Simulation summary

Ti5SiMo2Ru4 (I4/mmm); WC (remark: doubtful: it includes the strain energy of another functional's geometry); mixing enthalpy with respect to P4/mmm Ti3MoRu2 and P4/mmm Si3MoRu2: -35.89 meV atom⁻¹
PtNi2Si2 (P4/mbm); PBEsol; V/N: 12.0 A^3/atom
CdCuAg4 (C2/m); HSE06; Debye temperature from elastic wave velocities: 201.1 K
Ta3Ti3N4 (P4mm); HSE06; density of states N(E) averaged over approximately E_F ± 0.2 eV: 0.422 states/eV per atom
MgCd3S2Te2 (P3m1); TASK; hole effective mass (harmonic mean over directions): 0.423 m_0
lithia (P4_2/mnm), +1% (001) biaxial strain; HSE06+BSE; binding energy of the first direct exciton: 0.705 eV; E_X (lowest bright state): 4.331 eV; RI at 589 nm (incl. excitons): 1.880 [experiment: unstrained Li2O (cubic, Fm-3m): refractive index 1.644 (at 589 nm, 298 K)]
AgIr7 (P4/mmm); HSE12; V/N: 14.3 A^3/atom
LiVF6 (C2/m), +1.2% uniaxial strain along [001]; PET-OMAD-S (machine-learned potential); V/N: 13.5 A^3/atom
Li2Ga (Cmcm); SevenNet-0 (machine-learned potential); formation enthalpy: -0.30 eV per atom [experiment: formation enthalpy -73.8 kJ/mol, or -0.255 eV per atom (by direct reaction calorimetry)]
Cu2Co2PtNi (P4/mmm); WC; density of states N(E) averaged over approximately E_F ± 0.4 eV: 1.149 states/eV per atom; degree of spin polarisation around E_F: -57.45 %; highest spin moment of any atom: 1.744 μ_B
B19 TiAu (Pmma); r2SCAN; average v_F: 3.648 10⁵ m/s; degree of spin polarisation around E_F: 11.88 %; highest spin moment of any atom: 0.991 μ_B [experiment: ordered moment 0.15 μB (for Ti, at 2 K, by neutron diffraction, on a polycrystal)]
NbNiPt (C2/c); HSE06; bulk elastic modulus: 240 GPa
ordered Sn0.625Si0.375 (Cm); r2SCAN+SOC; V/N: 29.1 A^3/atom
LaAgGa2 (R-3m); r2SCAN; lowest optical phonon frequency at Γ (imaginary shown as negative): 86.04 cm-1; 300 K lattice-scattering resistivity in the basal plane: 23.57 μΩ-cm; phonon resistivity ρ_ph parallel to c at room temperature: 38.60 μΩ-cm; λ_ep: 0.420; electron mean free path at room temperature: 6.728 nm
In4AlP4Sb (Imm2), under uniaxial strain of +0.75% in the [010] direction; PET-OMAD-S (machine-learned potential); lowest optical phonon frequency at Γ (imaginary shown as negative): 40.78 cm-1
Lu4SiGe3O14 (R-3m); r2SCAN; V/N: 10.5 A^3/atom